At the GGA-PBEsol level, Y2ZnSe4 (space group Fd-3m) (remark: doubtful: the gap is so narrow that the bands may be crossed or inverted) shows a computed smallest direct gap of 0.093 eV.
At the PW91 level, Mn2 Sb2 Sc1 (space group P-3m1, No. 164) shows a density of states within about 0.2 eV of the Fermi level of 0.822 states/eV per atom and a largest spin moment on one atom of 3.235 μB.
At the LDA+U level, gaspéite (NiCO3) (+2% [11-20] uniaxial strain, lateral dimensions fixed) shows a net moment of 0.00 μB/atom.
At the GGA-PBE level, CsCu2Br3 (space group Cmcm) (on the lattice of CsCu2I3) shows a computed band gap of 1.30 eV.
According to MACE-MPA-0+D3(BJ) (machine-learned potential), Na2Li2Se3S (space group P3m1) has a volume of 20.9 Å³/atom.
According to HSEsol, a freestanding sheet of ordered SnS1.5Se0.5 has a computed band gap of 1.78 eV.
At the SevenNet-0 (machine-learned potential) level, Ti2TaAl3 (space group Pmmm) (+1% biaxial strain in the (100) plane) shows a volume of 16.5 Å³/atom.
Measurements on K3Sb (Fm-3m) find a volume of 38.29 Å³/atom (diffraction). According to r2SCAN meta-GGA, cubic K3Sb (space group Fm-3m) has a volume of 37.8 Å³/atom.
In experiments on unstrained C (diamond, Fd-3m), the static permittivity is 5.7 (dc). At the r2SCAN meta-GGA level, cubic diamond (C) (-1.5% [110] uniaxial strain, lateral dimensions fixed) shows a static permittivity of 5.8.
At the GGA-PBE level, B1 Co2 V4 (space group Fd-3m, No. 227) shows a largest spin moment on one atom of 0.390 μB.
At the B3LYP level, Ge4 Pb1 Si3 (space group Amm2, No. 38) (sheared by +6.75% between the [001] and [010] axes) (remark: doubtful: the step to a band edge, which was taken from another method's bands, may not hold here) shows a computed band gap of 0.00 eV.
At the DFT-LDA level, O5 Ti1 W1 (space group I4mm, No. 107) shows a volume of 17.1 Å³/atom.
At the r2SCAN meta-GGA level, Ag1 Co6 Cu1 Ta4 (space group Cm, No. 8) shows a density of states within about 0.4 eV of the Fermi level of 1.157 states/eV per atom.
According to DFT-LDA, ordered HgSe0.5Te0.5 (space group P-4m2, No. 115) has a volume of 31.0 Å³/atom.
According to PBEsol+D3(BJ), tetragonal BaO2 (space group I4/mmm, No. 139) (sheared by +1.8% between the [001] and [100] axes) has a hole mass (harmonic mean over directions) of 3.080 m_e.
According to GGA-PBE, O3 Pb1 Zr1 (space group P4mm, No. 99) (+2.4% isotropic strain within the (100) plane) has a computed band gap of 2.16 eV.